{"compound": "SiGe", "space_group": "#164", "system": "+1% biaxial strain in the (0001) plane", "method": "DFT-HSE06", "computed band gap [eV]": 0.55, "observed": "Si0.5Ge0.5 (alloy, amorphous): optical gap = 1.43 eV (film, hydrogenated a-Si,Ge:H, about 50 at.% Ge, magnetron sputtered, Tauc plot)"}
{"compound": "antifluorite Li2Se", "space_group": "Fm-3m", "system": "+2% biaxial strain in the (111) plane, other dimensions held", "method": "GW (G0W0 from PBE)", "computed band gap [eV]": 4.48}
{"compound": "zinc-blende AlAs", "space_group": "F-43m", "system": "-1.6% uniaxial strain along [001]", "method": "GW (G0W0 from PBE)", "computed band gap [eV]": 1.87, "observed": "unstrained AlAs (zincblende, F-43m): band gap = 2.15 eV (300 K, indirect, excitonic gap, photoluminescence)"}
{"compound": "wurtzite BP", "space_group": "P63mc", "method": "DFT-PBEsol", "computed band gap [eV]": 0.83, "observed": "BP (zinc blende, F-43m): band gap = 2.0 eV"}
{"compound": "AlN", "system": "+3% biaxial strain in the (0001) plane", "method": "GW (G0W0 from PBE)", "computed band gap [eV]": 5.13, "observed": "unstrained AlN (P63mc): band gap = 6.28 eV"}
{"compound": "scheelite-type CaWO₄", "method": "DFT-PBEsol", "computed band gap [eV]": 3.99}
{"compound": "zinc blende ZnS", "space_group": "#216", "system": "-0.8% uniaxial strain along [111]", "method": "DFT-HSE06", "computed band gap [eV]": 3.46, "observed": "ZnS (sphalerite, F-43m): band gap = 3.8 eV (p-type)"}
{"compound": "ScAs", "space_group": "#225", "system": "on the lattice of ScSb", "method": "DFT-PBEsol", "computed band gap [eV]": 0.00, "observed": "unstrained ScAs (Fm-3m): band gap = 0 eV (metallic, no gap)"}
{"compound": "BN", "space_group": "F-43m", "method": "GW (G0W0 from PBE)", "computed band gap [eV]": 5.98, "observed": "band gap = 6.5 eV (cubic, 300 K)"}
{"compound": "HfZr₂CN₂", "space_group": "#156", "method": "DFT-PBE", "computed band gap [eV]": 0.00}
{"compound": "LiRhO2", "space_group": "R-3m", "system": "on the lattice of LiCoO2", "method": "DFT-PBE", "computed band gap [eV]": 1.20}
{"compound": "rock-salt ScN", "space_group": "Fm-3m", "system": "+2.4% uniaxial strain along [110]", "method": "DFT-PBEsol", "computed band gap [eV]": 0.00, "observed": "unstrained ScN (rock salt, Fm-3m): band gap = 1.2 eV (ARPES)"}